First-principles data

Calculations on MnGaAl₃ (Imma, No. 74) ((110)-layered antiferromagnetic order) with PBEsol yield a V/N of 15.1 Å^3/atom.
Calculations on TiCuPtAl (F4̄3m, No. 216) with r2SCAN+rVV10 yield a V/N of 14.2 Å^3/atom.
With PBEsol, we obtain for PtAgCuAl (Pmmm, No. 47) (biaxially strained by -0.8% in the (001) plane) a V/N of 14.1 Å^3/atom.
With r2SCAN, we obtain for silver selenide (Cmcm, No. 63) a V/N of 22.9 Å^3/atom. Measurements on Ag2Se (P212121) find a volume of 19.80 Å³/atom (diffraction).
Calculations on MoCoPt2 (P4/mmm) with PBEsol yield a V/N of 13.9 Å^3/atom.
Calculations on Tl₂VSCl₅ (I4mm, No. 107) (biaxially strained by +2% in the (001) plane) with PET-OMat-S (machine-learned potential) yield a V/N of 27.8 Å^3/atom.
Calculations on Ruddlesden-Popper Sr2TiO4 (I4/mmm) with PET-OMat-S+D3(BJ) (machine-learned potential) yield a V/N of 13.6 Å^3/atom. Measurements on it find a volume of 13.58 Å³/atom (diffraction).
Calculations on VAlF5 (Immm) with MACE-MPA-0 (machine-learned potential) yield a V/N of 12.5 Å^3/atom.
With r2SCAN, we obtain for Ge2STe (Pmc21) (remark: doubtful: it relaxed to a cell whose proportions differ from the given one's by over 8%) a V/N of 25.7 Å^3/atom.
Calculations on SrLa₃Mg₄ (P4/mmm, No. 123) with PBEsol yield a V/N of 31.0 Å^3/atom.
Calculations on Ti5Co2 (C2/c) (+2% uniaxial strain along [010]) with r2SCAN+rVV10 yield a V/N of 15.1 Å^3/atom.
Calculations on Ta₂CrFeRu₂ (C2/m, No. 12) (+4.5% [100] uniaxial strain) with r2SCAN (remark: doubtful) yield a V/N of 14.8 Å^3/atom.
Calculations on Sr₄Cu₄AsPBi₂ (P6̄m2, No. 187) with r2SCAN yield a V/N of 24.8 Å^3/atom.
Calculations on CuGa₄AlTe₈ (P4̄2m, No. 111) (-1.5% [001] uniaxial strain) with PBEsol yield a V/N of 29.2 Å^3/atom.
With vdW-DF2, we obtain for Zr₆CN₅ (C2/m, No. 12) (+1% [010] uniaxial strain) a V/N of 13.2 Å^3/atom.
Calculations on Sn₂Si₅C (I4̄, No. 82) (biaxially strained by +2.4% in the (001) plane) with PBEsol yield a V/N of 20.1 Å^3/atom.
With r2SCAN, we obtain for SmMn₂Sn₂ (I4/mmm, No. 139) a V/N of 24.0 Å^3/atom.
With HSE06, we obtain for WO3 (Pbcn) (at 4 GPa) a V/N of 12.9 Å^3/atom. When WO3 (P21/c) at ambient pressure is measured, the volume is 13.24 Å³/atom (diffraction).
With PBEsol, we obtain for Li₂BaCd₂Ge₂ (R3̄m, No. 166) (-2% [11̄00] uniaxial strain) a V/N of 21.8 Å^3/atom.
Calculations on Cd₂ZnSSe₂ (Cmc2₁, No. 36) (+2.4% [100] uniaxial strain) with PBEsol yield a V/N of 25.1 Å^3/atom.
With r2SCAN+D3(BJ)-ATM, we obtain for Sr₂Ir (C2/m, No. 12) a V/N of 31.0 Å^3/atom.
With PET-OMat-S (machine-learned potential), we obtain for Al₄N₂AsSb (P3m1, No. 156) (at a pressure of 10 GPa) a V/N of 14.8 Å^3/atom.
Calculations on H₆InGaN₂F₆ (Cm, No. 8) (biaxially strained by -2% in the (001) plane) with PET-OMat-S+D3(BJ) (machine-learned potential) yield a V/N of 9.9 Å^3/atom.
Calculations on α-IrSn₄ with PBEsol yield a V/N of 22.9 Å^3/atom. In experiments on IrSn4 (I41/acd), the volume is 22.66 Å³/atom (diffraction).
With r2SCAN, we obtain for BaSrMgGa₂P₄ (Cm, No. 8) a V/N of 23.0 Å^3/atom.
With MACE-MPA-0 (machine-learned potential), we obtain for FeIr₄Al₃ (P4/mmm, No. 123) a V/N of 13.7 Å^3/atom.
Calculations on Al₂B₄As₃PSb₂ (Cm, No. 8) (-1.5% [010] uniaxial strain) with PBEsol yield a V/N of 17.5 Å^3/atom.
Calculations on HfZrSe₁₀ (Amm2, No. 38) (biaxially strained by -2.4% in the (001) plane) with PET-OMat-S+D3(BJ) (machine-learned potential) yield a V/N of 24.2 Å^3/atom.
With r2SCAN, we obtain for lead metastannate (P4/mbm, No. 127) a V/N of 13.5 Å^3/atom. Measurements on PbSnO3 (Fd-3m) find a volume of 15.39 Å³/atom (diffraction).
With PBEsol, we obtain for Ti₃NbC₂N₂ (R3̄m, No. 166) a V/N of 9.9 Å^3/atom.
With LDA, we obtain for Co₄PdCu (P6̄, No. 174) a V/N of 11.0 Å^3/atom.
With r2SCAN, we obtain for PtNiAl₂ (P4/mmm, No. 123) (P4/mmm ordering, 67% unlike pairs) a V/N of 13.2 Å^3/atom.